r2SCAN meta-GGA predicts that Zr2Ni2Zn (P4/mbm) has an interband imaginary permittivity ε″ at 3 eV of 20 and an interband imaginary permittivity ε″ at 5 eV of 8.4.

r2SCAN meta-GGA predicts that PdCuSb4 (P21/c) has a DOS at the Fermi level of 0.48 per eV per atom.

HSE06 hybrid DFT predicts that C14H14F6N2O6S2 (P-1) has a calculated VBM–CBM gap of 4.0 eV.

HSE06 hybrid DFT gives Cu4OF6 (P1) a calculated VBM–CBM gap of 4.1 eV.

r²SCAN+rVV10 predicts that 6H hexagonal perovskite rubidium magnesium trichloride has a ΔEf of -2.3 eV atom⁻¹.

r2SCAN meta-GGA predicts that La4Au2N (I4/mmm) has a bulk modulus of 71 GPa.

r²SCAN+rVV10 predicts that Au5Bi6 (C2/m) has an unscreened plasma energy of the conduction electrons of 5.25 eV, a lowest principal unscreened plasma frequency of 4.68 eV, a first (lowest) plasmon energy of 10.41 eV, a −ε1/ε2 at 633 nm of 0.80, a percentage of solar radiation absorbed by an opaque slab of 24 % and a luminous transmittance T_lum for a 10 nm thin film of 17 %.

r2SCAN meta-GGA gives TaRh2Au (P4/mmm) a colour parameter L* of 82, an a* of 0.00, a b* of -3 and a CIELAB chroma C* of 3.

r2SCAN meta-GGA gives LaVSn3 (P63/mmc) a real dielectric function ε1(633 nm) of 4.7 and an imaginary permittivity ε″ at 633 nm of 32.

r²SCAN shifted to the HSE06 gap predicts that GdVO2(SeO3)2 (P21/m) has a refractive index at 589 nm at 36° to the c axis of 2.12, a 589 nm refractive index along an indicatrix axis inclined at 37° to a of 2.13 and a refractive index for 589 nm light polarised parallel to the b-axis of 2.53.

r2SCAN meta-GGA gives CaCF (C2/m) a distance to the convex hull of 63 meV/atom, an energy of cohesion of 5.70 eV atom⁻¹ and a volumetric mass density of 2.67 g cm⁻³.

r2SCAN meta-GGA gives Co2VS3 (P21/m) an average on-site plus induced spin moment μs per V of 1.38 μ_B.

r2SCAN meta-GGA predicts that Sc2MgCoC (P4/mmm) has a bulk modulus of 105 GPa.

r2SCAN meta-GGA predicts that La3CoGa5 (P-62m) has an absolute value of eQV_zz/h at the cobalt nucleus of 19.1 MHz and a highest Co NQR frequency of 4.10 MHz.

r2SCAN meta-GGA gives RuPt4 (R-3m) a ΔEf of 0.0 eV atom⁻¹.

r²SCAN shifted to the HSE06 gap gives NaCoNbSe3 (P21/m) a calculated absorption threshold measured from the band-gap energy of 0.14 eV, a direct absorption onset at α = 10 μm⁻¹ of 1.40 eV, a direct-transition absorption coefficient α(589 nm) of 26 per μm and a η_max of an ideal 0.5 μm thick solar cell (direct transitions only) of 27.6 %.

r2SCAN meta-GGA gives strontium metavanadate (P-31m) a ΔEf of -2.7 eV atom⁻¹.

r²SCAN+rVV10 shifted to the HSE06 gap predicts that CsSnH (P21/m) has a static refractive index n(0) of 2.71, an electronic part of the relative permittivity (εel) of 7.33, a n(589 nm) of 3.07, a Δn (long-wavelength limit) of 0.966, a birefringence at 589 nm of 1.449 and a direct absorption onset at α = 1 μm⁻¹ of 1.29 eV.

r2SCAN meta-GGA predicts that BaPd4In4 (I4/m) has a DOS at the Fermi level of 0.40 per eV per atom.

r2SCAN meta-GGA predicts that Ni8Bi8SI (P4) has a closest Ni–S contact distance of 2.22 Å, a closest Ni–Bi contact distance of 2.67 Å and a closest Bi–I contact distance of 4.06 Å.

r2SCAN meta-GGA gives Gd3Mn2C6 (P63/m) a C11 of 237 GPa, a C12 of 114 GPa, a C13 of 52.4 GPa, a C33 of 276 GPa and a C44 of 47.5 GPa.

r2SCAN meta-GGA predicts that La2NiIrB2N2 (P-4m2) has a DOS at the Fermi level of 0.26 per eV per atom.

r2SCAN meta-GGA predicts that dimagnesium silicate (Fddd) has a principal EFG component Vzz at the O site of 3.77 ×10²¹ V/m², an oxygen electric field gradient (EFG) asymmetry parameter of 0.96, an absolute value of eQV_zz/h at the oxygen nucleus of 2.33 MHz and a highest O NQR frequency of 0.621 MHz.

r²SCAN+rVV10 predicts that C10H10N4S (P-1) has an average net Bader charge per C atom of 0.22 e, an average net Bader charge per H atom of 0.11 e, an average net Bader charge per N atom of -0.83 e and an average net Bader charge per S atom of -0.04 e.

r2SCAN meta-GGA predicts that Ni3CdN (Pm-3m) has a volume of 11 Å³/atom. When Ni3CdN (Pm-3m) is measured, the volume is 11.40 Å³/atom (diffraction).

r²SCAN+rVV10 gives Bi3OBr7 (P3m1) an electron effective mass of 0.68 m₀.

r2SCAN meta-GGA gives AgCr4SnSe8 (F-43m) a DOS at the Fermi level of 0.27 per eV per atom.

r2SCAN meta-GGA predicts that Ba2Au6Ga (P-3m1) has a colour parameter L* of 81, an a* of -3, a b* of 3 and a CIELAB chroma C* of 5.

r2SCAN meta-GGA predicts that LiCuAu2 (P4/mmm) has an interband imaginary permittivity ε″ at 3 eV of 7.9 and an interband imaginary permittivity ε″ at 5 eV of 4.2.

r²SCAN+rVV10 gives Fr2YInCl6 (Fm-3m) a mean Fr Bader volume of 47.2 Å³, a mean Y Bader volume of 13.6 Å³, a mean In Bader volume of 27.2 Å³ and a mean Cl Bader volume of 35.8 Å³.

r2SCAN meta-GGA predicts that Cu2CoTi3S8 (R-3m) has an average net Bader charge per Cu atom of 0.62 e, an average net Bader charge per Co atom of 0.84 e, an average net Bader charge per Ti atom of 1.83 e and an average net Bader charge per S atom of -0.95 e.

r2SCAN meta-GGA predicts that Sr2Au4GaSi3 (P-4m2) has an interband imaginary permittivity ε″ at 0.5 eV of 45, an interband imaginary permittivity ε″ at 0.75 eV of 32, an interband imaginary permittivity ε″ at 1 eV of 21, an interband imaginary permittivity ε″ at 1.25 eV of 16, an interband imaginary permittivity ε″ at 1.5 eV of 15 and an interband imaginary permittivity ε″ at 2 eV of 13.